DFT-r2SCAN run on monoclinic Hf₆N₅ (C2/m), (101̄) facet finished: E_surf = 1.67 J/m^2
DFT-r2SCAN run on trigonal MnFe₃GeTe₂Br₂ (P3m1) finished: V/N = 23.8 Å3/atom
DFT-r2SCAN run on tetragonal Sr₄Cu(AsO₄)₃ (I4̄2d) finished: ΔEf = -2.24 eV atom⁻¹
DFT-r2SCAN run on Ca8Gd15CuO32 (C2/m) finished: V/N = 16.2 Å3/atom
r²SCAN+U run on monoclinic Rb₈MnW₃O₁₆ (Pm) (remark: the magnetic order is undecided) finished: highest magnetic moment on any atom = 0.82 μ_B, magnetization = 0.02 T, energy by which FM order is favored over the best competing order = 0.0 meV per magnetic atom
DFT-r2SCAN run on monoclinic YZrNi₂ (P2₁/m) finished: modulus of elasticity in shear = 30 GPa, Young's modulus = 83 GPa
DFT-r2SCAN run on Ba8Zr3Ta4O24 (P-3m1) finished: V/N = 14.6 Å3/atom
DFT-r2SCAN run on tetragonal Ru₃Nb₅O₁₆ (P4̄2₁m) finished: ΔEf = -2.34 eV atom⁻¹
DFT-r2SCAN run on orthorhombic W₂ReSi₆ (C222) finished: ΔEf = -0.16 eV atom⁻¹
DFT-r2SCAN run on Ce16Cu2Zr3O40 (P-4) finished: magnetic moment = 0.00 Bohr magnetons per atom
DFT-PBEsol run on cubic Y₃BiO₆ (Ia3̄) finished: theoretical density = 6.24 g/cm3, decomposition energy ΔEd (compound minus competing phases) = 20 meV/atom
r²SCAN+U run on triclinic NiAl₄GeO₉ (P1̄) finished: magnetic moment = 0.00 Bohr magnetons per atom
HSE06, as a correction to r²SCAN+rVV10 run on tetragonal Cs₂KNa₄SbTe₂ (I4/mmm), (001) facet finished: HSE06-calculated ionization energy (IE) = 2.04 eV, E_vac − E_CBM (HSE06, most stable face) = 0.04 eV
a learned potential, on a structure that the potential relaxed and DFT didn't run on tetragonal AlZr₂SiSe₂ (P4̄m2) finished: mean atomic volume of the structure optimised with a machine-learned potential and not with DFT = 18.64 Å3/atom, MLFF formation energy E_form of the MLFF-optimised structure without DFT re-optimisation = -1.142 eV atom⁻¹, energy relative to competing phases from a machine-learning potential, on a geometry optimized with the potential but not with DFT = 26 meV/atom
DFT-PBEsol run on cubic BaPdSi (P2₁3) finished: magnetic moment = 0.00 Bohr magnetons per atom
DFT-r2SCAN run on rhombohedral Sc₃O₂Se₂ (R3̄m), (101̄1) facet (remark: on (10−11), N next to Sc, H to O) finished: dissociative adsorption barrier of gas-phase NH₃ (r2SCAN) = 0.09 eV, DFT-r2SCAN reaction barrier for NH₃ dissociation from the adsorbed molecular precursor = 1.11 eV, r2SCAN TS energy for NH₃ dissociation relative to the gas-phase molecule and clean surface = 0.09 eV
DFT-HSE06 run on orthorhombic CuInSeS (I2₁2₁2₁) finished: magnetic moment = 0.00 Bohr magnetons per atom
DFT-r2SCAN run on CoPt2 (I4/mmm), (001) surface finished: E_surf = 1.62 J/m^2
r²SCAN+U run on triclinic Ba₃La₇Cr₇Ti₃O₃₀ (P1) (remark: the magnetic order is undecided) finished: magnetic moment = 0.06 Bohr magnetons per atom
r²SCAN+rVV10 run on trigonal Sn₂SbSe₆ (P3̄1m) finished: bulk elastic modulus = 30 GPa
DFT-r2SCAN run on Bi2Si2O7 (C2/m) finished: acceptor ionisation energy in the hydrogen-like model = 86.9 meV, orbit radius of an acceptor-bound hole in the hydrogenic model = 5.2 Å, hydrogenic donor ionization energy ED = 62.8 meV, effective donor Bohr radius aD = 6.9 Å, static permittivity εs in the screened Coulomb potential of a point charge = 17.0
r²SCAN+U run on Ni11Fe2O14 (P-1), (-114) surface finished: E_surf = 1.07 J/m^2
DFT-r2SCAN run on cubic FeRh₂Cu (Fm3̄m), (311) facet finished: workfunction = 4.51 eV
r²SCAN+rVV10 run on trigonal PtBi₂ (P31m) finished: theoretical density = 13.05 g/cm3, decomposition energy ΔEd (compound minus competing phases) = 51 meV/atom, E_coh per atom = 3.96 eV atom⁻¹, DOS(EF) = 0.30 per eV per atom [expt.: PtBi2 (pyrite, Pa-3): density = 13.526 g/cm³ (298 K)]
DFT-HSE06 run on rhombohedral Mg₈Al₁₆O₃₁ (R3m) finished: computed VBM–CBM gap = 4.33 eV
DFT-r2SCAN run on tetragonal Ta₄RePt₂ (I4/mmm) finished: modulus of elasticity in shear = 107 GPa, Young's modulus = 281 GPa
DFT-HSE06 run on monoclinic ordered Hf₀.₂₅Ti₀.₇₅O₂ (P2/c) finished: computed min. direct gap = 4.72 eV
DFT-r2SCAN run on trigonal Tb₄Zr₂N₅ (P3m1) finished: V/N = 15.3 Å3/atom
DFT-r2SCAN run on orthorhombic ZrCu₂Si₂ (Cmcm) finished: theoretical density = 6.22 g/cm3, decomposition energy ΔEd (compound minus competing phases) = 90 meV/atom, E_coh per atom = 4.97 eV atom⁻¹, DOS(EF) = 0.30 per eV per atom
DFT-r2SCAN run on monoclinic AuHf₈C₄PBr₇ (Cm) finished: ΔEf = -1.18 eV atom⁻¹
DFT-r2SCAN run on Nb16InPbSi6C8 (P-6m2) finished: decomposition energy ΔEd (compound minus competing phases) = 92 meV/atom, E_coh per atom = 6.72 eV atom⁻¹, DOS(EF) = 0.37 per eV per atom
r²SCAN+rVV10 run on KLaO2 (R-3m) finished: V/N = 18.3 Å3/atom [expt.: volume = 18.49 Å³/atom (diffraction)]